Simulation summary

- KWB3O8 (No. 1): DD-r2SCANH with spin-orbit coupling calculated E_gap 6.38 eV
- Li5Pt6P6 (No. 229): DFT-PBEsol calculated E_gap 0.00 eV
- beta-sodium borohydride (No. 137): DD-r2SCANH calculated E_gap 9.70 eV
- KCaCl3 (Pm-3m): DD-RSH-CAM calculated E_gap 8.44 eV
- Ba2SeCl2 (No. 139): DFT-HSE06 calculated E_gap 2.31 eV
- BaW2TeO9 (P21): DFT-HSE06 calculated E_gap 4.62 eV
- bismuth phosphate (BiPO4) (No. 8): DFT-r2SCAN calculated E_gap 4.55 eV; vs observed: BiPO4 (P21/c): optical gap 3.8 eV (from a Tauc plot for an indirect gap, at an unstated temperature, by diffuse reflectance, on a powder)
- NaInI4 (Pmn21): DFT-HSE06 calculated E_gap 3.16 eV
- Mg2RuH6 (No. 147): DFT-HSE06 calculated E_gap 4.12 eV
- Ca3Ti2ON4 (Immm): DFT-HSE06 calculated E_gap 1.95 eV
- MoZn9 (No. 166): DFT-r2SCAN calculated E_gap 0.00 eV
- RbGeICl2 (No. 8): DFT-HSE06 calculated E_gap 1.38 eV
- indium sulfide (In2S3) (No. 44): DFT-HSE06 calculated E_gap 1.89 eV; vs observed: In2S3 (I41/amd): band gap 2.12 eV (powder, optical characterisation)
- lead hafnate (PbHfO3) (No. 127): DFT-HSE06 calculated E_gap 3.19 eV; vs observed: PbHfO3 (perovskite, Pbam): band gap 3.4 eV (optical measurement)
- Ag3Cl4 (No. 221): DFT-r2SCAN calculated E_gap 0.00 eV
- Rb3Ag3Sn14Sb6 (No. 200): DFT-HSE06 calculated E_gap 0.18 eV
- AgGaTeSe (No. 33): DD-RSH-CAM with spin-orbit coupling calculated E_gap 1.72 eV
- Na4CuAuAs2 (No. 51): r2SCAN+rVV10 calculated E_gap 0.16 eV
- silver selenite (Ag2SeO3) (No. 8): DFT-HSE06 calculated E_gap 3.37 eV; vs observed: Ag2SeO3 (P21/c): band gap 3.72 eV (powder, diffuse reflectance)
- BaIn2Te4 (P1): r2SCAN+rVV10 calculated E_gap 1.51 eV
- KNa4H4F (No. 87), start: r²SCAN: GW (G0W0@r2SCAN) calculated E_gap 6.97 eV
- NiCr2Se2S2 (No. 12): DFT-r2SCAN calculated E_gap 0.18 eV
- titanium dioxide (TiO2) (No. 162): DFT-HSE06 calculated E_gap 3.38 eV; vs observed: TiO2 (anatase, I41/amd): band gap 3.29 eV (powder, 300 K, UV-VIS-NIR reflection spectroscopy)
- LiZnNb3O9 (No. 158): DFT-HSE06 calculated E_gap 4.63 eV